DFT results

half-Heusler lithium zinc phosphide; PBEsol+D3; bulk modulus B$_{0}$ 71 GPa
GeBi4Te7 [P-3m1], at 3 GPa; rev-vdW-DF2; calculated band gap 0.32 eV; vs expt.: GeBi4Te7 (layered, alternating Bi2Te3 quintuple and GeBi2Te4 septuple layers, PbBi4Te7 type, P-3m1) at ambient pressure: band gap = 0.17 eV (single crystal, 23 K, ARPES)
rocksalt cadmium monosulfide [Fm-3m]; GW (G₀W₀@PBE); calculated band gap 0.88 eV; vs expt.: CdS (P63mc): band gap = 2.42 eV (bulk)
cubic perovskite potassium cadmium trifluoride; r2SCAN; Voigt–Reuss–Hill shear modulus 23.99 GPa; Young's modulus E in the Hill approximation 64.23 GPa; elastic stiffness constant C$_{11}$ 131.6 GPa; elastic stiffness constant C$_{12}$ 33.66 GPa; elastic stiffness constant C$_{44}$ 14.23 GPa; Poisson's ratio (Voigt–Reuss–Hill average) 0.339
ordered Sn$_{0.2}$Si$_{0.8}$C [R3m]; PBE; ΔE$_{f}$ 0.05 eV atom⁻¹
WMoS$_{2}$Te$_{2}$ [P3m1], under biaxial strain of +0.75% in the (0001) plane; LDA (remark: doubtful: the gap is so narrow that the bands may be crossed or inverted); calculated minimum direct band gap 1.228 eV
marcasite-type RuSb2 [Pnnm]; PBE; cell parameter a 6.023 Å; unit-cell parameter b 6.749 Å; c-axis length 3.226 Å; crystallographic density D$_{x}$ 8.728 g/cm3; average nearest-neighbor distance 2.652 Å; vs expt.: a = 5.951, b = 6.674, c = 3.179 Å (X-ray diffraction, on the paper's own axes), density = 9.063 g/cm³ (loellingite, 298 K)
ordered Ga$_{0.5}$Al$_{0.5}$P [R3m]; PBE+D3(BJ); electron effective mass 0.39 m_0
Na2MoO4 [Fd-3m], -1% uniaxial strain along [001]; HSE06@PBE; calculated minimum direct band gap 6.359 eV; vs expt.: unstrained Na2MoO4 (Fd-3m): optical gap = 4.57 eV (absorption edge from [F(R)hv]^2 plot, UV-Vis diffuse reflectance)
cubic strontium titanium trioxide, under uniaxial strain of +1.5% in the [001] direction; PBE; lowest optical phonon frequency at Γ (imaginary shown as negative) -197.2 cm⁻¹; average ε$_{∞}$ 6.353; vs expt.: unstrained SrTiO3 (cubic perovskite, Pm-3m): electronic permittivity = 5.1 (single crystal, ellipsometry)
FeAlO$_{3}$ [R32]; MACE-MPA-0 (machine-learned potential) (remark: not the ground state); elastic stiffness constant C$_{44}$ 82.21 GPa
Sn$_{2}$TiS$_{3}$Se$_{3}$ [P3m1]; MACE-MPA-0+D3(BJ) (machine-learned potential); bulk modulus B$_{0}$ 33 GPa
CuAu-ordered Ga2PAs [P-4m2]; PBEsol; bulk modulus B$_{0}$ 77 GPa
Mg$_{2}$GeSiO$_{6}$ [Cc], under uniaxial strain of +3.6% in the [010] direction; PBEsol; reciprocal of the direction-averaged inverse hole effective mass 4.007 m_0
LiSbS$_{2}$ [P4/mmm]; PBEsol; energy per atom referenced to the P3m1 structure -91.29 meV atom⁻¹
CoAg2Cu [R3m], -3% uniaxial strain along [0001]; PBE; cell parameter a 2.778 Å; c-axis length 26.18 Å; crystallographic density D$_{x}$ 9.624 g/cm3; average nearest-neighbor distance 2.602 Å; smallest first-neighbour distance of copper 2.489 Å; first-shell Cu bond distance (max.) 2.778 Å